Simulation summary

DFT (PBE) gives the (001) NaCl-type sodium bromide surface (6.0 Å thick film) an electron affinity (EA) of 2.24 eV. In experiments on NaBr (Fm-3m), the electron affinity is 0.4 eV (experimental parameter quoted from the review by Poole et al.).
DFT (r2SCAN) gives the (112̄0) PbSnSSe surface [R3m] (4.2 Å thick film) an electron affinity (EA) of 3.28 eV.